With r²SCAN+rVV10, we obtain for tetragonal BiCa₂MnSe₄ [#123] a V/N of 25 A^3/atom. Calculations on AlGeP [P3m1] with r2SCAN yield a V/N of 21 A^3/atom. Calculations on Sc2B2N [R-3m] with PBEsol yield a V/N of 10 A^3/atom. With r²SCAN+rVV10, we obtain for rhombohedral Lu₃Se₄ [#166] a V/N of 25 A^3/atom. Calculations on tetragonal CrF₂ [#136] with r2SCAN yield a V/N of 14 A^3/atom. Measurements on CrF2 (P21/c) find a volume of 12.96 Å³/atom (diffraction). Calculations on tetragonal Cu₂HgO₂ [#92] with HSE06 yield a V/N of 15 A^3/atom. Calculations on cubic S₄Sn₃ [#221] with r2SCAN yield a V/N of 24 A^3/atom. With optB86b-vdW, we obtain for TaRuSi [Pnma] a V/N of 15 A^3/atom. With r2SCAN, we obtain for AgRhS2 [R-3m] a V/N of 19 A^3/atom. Calculations on MgSi2C2 [P-6m2] with r2SCAN yield a V/N of 11 A^3/atom. Calculations on hexagonal BeN₂W [#186] with r2SCAN yield a V/N of 9 A^3/atom. Calculations on trigonal Al₃CuRh [#156] with r2SCAN yield a V/N of 15 A^3/atom.